{"formula": "ordered Sn₀.₄Si₀.₆C", "sg": "R3m", "case": "+3% biaxial strain in the (10-10) plane", "xc": "MACE-MPA-0 (machine-learned potential)", "atomic volume [Å³/atom]": 13.3}
{"formula": "Co₂Pt₂PbGe", "sg": "P6̄m2", "xc": "MACE-MPA-0 (machine-learned potential)", "atomic volume [Å³/atom]": 16.1}
{"formula": "AlB2-type ZrB₂", "sg": "P6/mmm", "case": "-2.4% biaxial strain in the (0001) plane", "measured": "unstrained ZrB2 (P6/mmm): volume 10.18 Å³/atom (diffraction)", "xc": "AM05", "atomic volume [Å³/atom]": 9.7}
{"formula": "RbCu₄S₃", "sg": "P4/mmm", "xc": "PBE", "atomic volume [Å³/atom]": 18.4}
{"formula": "W₃MoSe₆Te₂", "sg": "Pm", "case": "-1.6% biaxial strain in the (001) plane", "xc": "PBE+D3(BJ)", "atomic volume [Å³/atom]": 20.5}
{"formula": "ZnGeN₂", "sg": "P3m1", "measured": "ZnGeN2 (Pna21): volume 11.40 Å³/atom (diffraction)", "xc": "PET-OMAD-S (machine-learned potential)", "atomic volume [Å³/atom]": 11.5}
{"formula": "NbMoS2Se2", "sg": "P3m1", "xc": "rev-vdW-DF2", "atomic volume [Å³/atom]": 19.9}
{"formula": "CsInCl4", "sg": "P42/nmc", "case": "at 2 GPa", "xc": "SevenNet-l3i5+D3(BJ) (machine-learned potential)", "atomic volume [Å³/atom]": 32.5}
{"formula": "ordered W₀.₂₅Mo₀.₇₅N", "sg": "Imm2", "case": "-3.6% uniaxial strain along [001]", "xc": "PET-MAD-S 1.6 (machine-learned potential)", "atomic volume [Å³/atom]": 9.9}
{"formula": "SrTi₃O₆", "sg": "P4/mmm", "xc": "PBEsol", "atomic volume [Å³/atom]": 11.3}
{"formula": "La₂ScGaO₆", "sg": "Fm3̄m", "xc": "SevenNet-l3i5 (machine-learned potential)", "atomic volume [Å³/atom]": 12.7}
{"formula": "Au₅Pd", "sg": "R32", "xc": "LDA", "atomic volume [Å³/atom]": 16.4}